HfCa6Se2S6 (space group Fm-3m, no. 225)
functional: DFT (r2SCAN)
formation energy per atom: -2.28 eV/atom

ordered CdSnAs0.5P1.5 (space group Fmm2, no. 42)
functional: SevenNet-0 (machine-learned potential)
S-wave velocity of the polycrystalline material: 1.899 km/s
Debye temperature ΘD from the average sound velocity: 212.2 K

ordered TlAl0.5Ga0.5Se2 (space group I-42m, no. 121)
functional: DFT (PBEsol)
remark: doubtful: the gap is so narrow that the bands may be inverted
directional harmonic mean hole mass ⟨1/mh*⟩⁻¹: 0.474 mₑ

InAg5Au4, (100)-oriented film, ca. 7 Å thick, in the ordered crystal's own setting, outermost Ag sites occupied by Li
functional: DFT (PBEsol)
electron work function: 3.70 eV

PtTe (space group P63/mmc, no. 194), Li(Pt) center, 1-in-16 replacement
functional: DFT (PBEsol)
ΔE_sub: -1.11 eV

Sc4GeTe3 (space group Cmmm), I substituting for Te (site 2 of 2), 1 in 12
functional: r2SCAN-L
D(E) averaged from about 0.4 eV below to about 0.4 eV above EF: 0.561 states/eV per atom

ordered Ga0.4Al0.6P0.8As0.2 (space group Imm2, no. 44)
functional: DFT (PBEsol)
V/N: 20.8 Å3/atom

Cs2VOF5 (space group I4mm)
functional: DFT (PBEsol)
remark: without LO-TO splitting
highest-frequency Γ mode without LO–TO splitting: 947 1/cm

monoclinic Y2O3 (space group C2/m), (001) surface, 14.0 Å film
functional: HISS
theoretical E_gap: 2.38 eV
experimental value: bulk Y2O3 (Ia-3): band gap 5.6 eV (approximate value)

GaPdLa (space group P-62m, no. 189)
functional: DFT (PBEsol)
formation energy per atom: -0.84 eV/atom

Fe2Ge (space group P-62m), Al substituting for Fe (12-fold site), 1 in 18
functional: PET-OMat-S (machine-learned potential)
ΔE_sub: 0.20 eV

(11-20) Zn2MgO3 surface (space group P-3m1, no. 164), 7.5 Å thick film
functional: PET-OMat-S (machine-learned potential)
surface energy σ: 1.62 J m-2

ordered PbCdS1.5Te0.5 (space group P1, no. 1), F(i)⁰ center, 32 atoms per supercell
functional: DFT (r2SCAN)
greatest distance moved by any host atom: 0.436 Å

Al3PAsSb (space group C2221), neutral P interstitial, 24-atom cell, from the pure elements
functional: LAK
remark: doubtful: it includes the strain energy of another functional's geometry
ΔEf: 3.24 eV

KCrC4H4O10 (space group C2/m, no. 12)
functional: DFT (r2SCAN)
largest local magnetic moment (spin contribution): 2.858 μ_B

Ga3Al4BN8 (space group Cm), neutral N vacancy (site 2 of 6), 48-atom cell
functional: hybrid DFT (HSE06)
theoretical maximum bandgap in the neighbourhood of the Fermi energy: 2.427 eV
theoretical energy gap between occupied and unoccupied states: 0.995 eV
cell spin magnetic moment: 1 μ_B
largest local magnetic moment (spin contribution): 0.074 μ_B

Nb (space group Im-3m), Pd substituting for Nb, 1 in 32
functional: hybrid DFT (HSE06)
D(E) averaged from about 0.4 eV below to about 0.4 eV above EF: 1.115 states/eV per atom

Ti2TaHfSe8 (space group Cm, no. 8), H(i)⁰ center, 36-atom cell, chemical potentials of the pure elements
functional: HSE06+D3(BJ)
remark: doubtful: it includes the strain energy of another functional's geometry
ΔEf: 0.99 eV

Al2Cu2AgPt3 (space group Pmmm, no. 47), Al(Cu)⁰ center, 32 atoms per supercell
functional: r2SCAN+D3(BJ)+SOC
D(E) averaged from about 0.4 eV below to about 0.4 eV above EF: 0.270 states/eV per atom

Ti5VPb2O (space group Cm)
functional: SevenNet-0 (machine-learned potential)
bulk modulus B0: 103 GPa

In8N3As5 (space group Pmm2, no. 25), Si(As) center (site 1 of 3), 1-in-10 replacement
functional: DFT-LDA
remark: doubtful: it includes the strain energy of another functional's geometry
ΔE_sub: 1.31 eV

monoclinic tantalum ditelluride (space group C2/m, no. 12), La(Ta) center (site 2 of 2), 5.56% La doping
functional: r2SCAN+D3(BJ)
⟨dNN⟩ (dopant site, 6-fold coordination): 3.031 Å

BaAs2P (space group C2/m, no. 12)
functional: hybrid DFT (HSE06)
V/N: 27.0 Å3/atom

(11-20) HgNaF3 surface (space group R3c, no. 161), 8.8 Å thick film
functional: hybrid DFT (HSE06)
theoretical E_gap: 3.97 eV

Ni2InSn2 (space group Pmmn), (100) surface, 8.8 Å film
functional: hybrid DFT (HSE06)
remark: doubtful: it includes the strain energy of another functional's geometry
surface energy σ: 0.78 J m-2

(010) Ag3Au surface (space group C2/m, no. 12), 8.6 Å thick film
functional: SOGGA
electron work function: 4.38 eV

(100) Y3AsS2 surface (space group Immm, no. 71), 5.9 Å thick film
functional: hybrid DFT (HSE06)
theoretical E_gap: 0.00 eV

(100) Bi2CsF7 surface (space group Cmmm, no. 65), 10.9 Å thick film
functional: DFT (r2SCAN)
surface energy σ: 0.29 J m-2

Ga6Ta10N (space group P-31m, no. 162), Ge(Ga) center, 1-in-12 replacement
functional: DFT (r2SCAN)
ΔE_sub: -0.25 eV

YBiO3 (space group R-3), (0001) surface, 14.8 Å film
functional: DFT (r2SCAN)
theoretical direct band gap: 2.824 eV
experimental value: YBiO3 (defective fluorite-type cubic, Fm-3m): smallest direct gap 3.6 eV (film, spectroscopic ellipsometry and optical transmission)

Ni3Pd3Co2 (space group Cm, no. 8), Al(Pd) center (next to 4 Co, 5 Ni and 3 Pd), 1-in-9 replacement
functional: hybrid DFT (HSE06)
D(E) averaged from about 0.4 eV below to about 0.4 eV above EF: 0.274 states/eV per atom
spin polarization around the Fermi energy: -26.60 %
cell spin magnetic moment: 22.25 μ_B
largest local magnetic moment (spin contribution): 2.241 μ_B

ordered In0.6Al0.4Sb (space group I-4m2, no. 119), V(Sb)⁰ center (next to 2 Al and 2 In), 30 atoms per supercell
functional: r2SCAN+rVV10
remark: doubtful: the moment doesn't fit the electron count, so bands are partly filled on this k-mesh
cell spin magnetic moment: 0.652 μ_B
largest local magnetic moment (spin contribution): 0.079 μ_B